Simulation summary

Calculations on Ca3Ag4Al7 (space group C2/m) with r2SCAN yield a cell volume per atom of 20.0 Å³/atom.

With r2SCAN, we obtain for L10 CuAu (space group P4/mmm) a cell volume per atom of 14.5 Å³/atom. In the lab, it shows a volume of 14.39 Å³/atom (diffraction).

Calculations on P4S9 (space group P21/m) (no spin) with r2SCAN+D4 yield a cell volume per atom of 27.4 Å³/atom. When P4S9 (P21/c) is measured, the volume is 25.03 Å³/atom (diffraction).

Calculations on CaPd7 (space group Fm-3m) with r2SCAN yield a cell volume per atom of 15.8 Å³/atom.